Simulation summary

| formula | functional | atomic volume [Å^3/atom] | expt. |
|---|---|---|---|
| hcp Sm | PET-OMat-S (machine-learned potential) | 34.3 | volume 33.79 Å³/atom (diffraction) |
| cubic perovskite BiKO<sub>3</sub> | PET-OMat-S (machine-learned potential) | 15.8 | - |